Simulation summary

Calculations on trigonal GaAlN2 (P3m1) with optB88-vdW yield an atomic volume of 11.2 Å3/atom.

Calculations on tetragonal InGa2Al2As5 (I-4m2) (+1% isotropic strain within the (001) plane) with revPBE yield an atomic volume of 26.0 Å3/atom.

Calculations on trigonal GaAlNP (P3m1) (-1% isotropic strain within the (10-10) plane) with LDA yield an atomic volume of 15.1 Å3/atom.

In experiments on unstrained CsPbBr3 (Pm-3m), the volume is 40.45 Å³/atom (diffraction). Calculations on cubic CsPbBr3 (Pm-3m) (-0.8% uniaxial strain along [111]) with PBE+D3(BJ) yield an atomic volume of 42.1 Å3/atom.

Calculations on In4PAs3 (Pmm2) (+1.2% biaxial strain in the (001) plane) with PBEsol yield an atomic volume of 27.8 Å3/atom.

With PBE+D3(BJ), we obtain for CuGaSTe (I212121) (-0.8% biaxial strain in the (010) plane) an atomic volume of 22.6 Å3/atom.

Experiment gives Co3O4 (Fd-3m) at ambient pressure a volume of 9.43 Å³/atom (301 K, diffraction). With PBEsol, we obtain for cubic Co3O4 (at 8 GPa) an atomic volume of 8.8 Å3/atom.

Calculations on monoclinic PdAg3Au2Sn2 (Pm) (+0.5% isotropic strain within the (010) plane) with PBE yield an atomic volume of 18.9 Å3/atom.

Calculations on rhombohedral Si4GeSn3 (R3m) (+0.8% isotropic strain within the (0001) plane) with PBEsol yield an atomic volume of 25.6 Å3/atom.

With BLYP, we obtain for tetragonal Sr2ZrSnO6 (I4/m) an atomic volume of 14.6 Å3/atom.

Calculations on rhombohedral ScInAl2O6 (R3) with PBEsol yield an atomic volume of 10.0 Å3/atom.

Measurements on unstrained Lu2O3 (I213) find a volume of 14.02 Å³/atom (diffraction). With PET-OMat-S (machine-learned potential), we obtain for A-type Lu2O3 (-1.5% isotropic strain within the (0001) plane) an atomic volume of 12.5 Å3/atom.

Experiment gives HfPt (Pm-3m) a volume of 16.85 Å³/atom (diffraction). Calculations on B2 HfPt (Pm-3m) with r2SCAN+rVV10 yield an atomic volume of 18.0 Å3/atom.

With MACE-MPA-0 (machine-learned potential), we obtain for MgHg2ZnO4 (Pmmm) an atomic volume of 13.0 Å3/atom.

Calculations on Ga2Al3P3As2 (Imm2) with PET-MAD-S 1.6 (machine-learned potential) yield an atomic volume of 21.4 Å3/atom.

With Stillinger-Weber (force field), we obtain for CdZnSe2 (P3m1) an atomic volume of 25.1 Å3/atom.

Calculations on trigonal WReSe3Te (P3m1) with r2SCAN+rVV10 yield an atomic volume of 21.6 Å3/atom.

Calculations on rhombohedral Cd2SSe (R-3m) with LDA yield an atomic volume of 20.7 Å3/atom.

With PBEsol, we obtain for trigonal WMoN2 (P-3m1) (+2% isotropic strain within the (10-10) plane) an atomic volume of 10.1 Å3/atom.

With PET-OMat-S (machine-learned potential), we obtain for rhombohedral CoTiAl2 (R3m) an atomic volume of 14.7 Å3/atom.

With EAM (force field), we obtain for orthorhombic CoCu3 (Cmme) an atomic volume of 12.1 Å3/atom.

As measured, GeS (Pnma) at ambient pressure has a volume of 20.54 Å³/atom (diffraction). With r2SCAN, we obtain for rock-salt GeS (at 2.5 GPa) an atomic volume of 18.9 Å3/atom.

Calculations on orthorhombic Lu2FeCoC2 (Pmmm) with PBEsol yield an atomic volume of 13.8 Å3/atom.

With PET-OMat-S (machine-learned potential), we obtain for Ga4AlNP4 (R3m) an atomic volume of 18.7 Å3/atom.